Simulation summary

With r²SCAN+rVV10, we obtain for petzite Ag3AuTe2 a volume of 23.2 Å³ per atom. Experimentally, it has a volume of 23.30 Å³/atom (diffraction).
Calculations on InV2O5 (Cmcm) with DFT-r2SCAN yield a volume of 12.1 Å³ per atom.
Calculations on CaMgF4 (C2/c) with r²SCAN+rVV10 yield a volume of 12.0 Å³ per atom.
Calculations on tricalcium tungstate (Ca3WO6) (P21/c) with r²SCAN+rVV10 yield a volume of 12.7 Å³ per atom. In experiments on Ca3WO6 (P21/c), the volume is 12.91 Å³/atom (diffraction).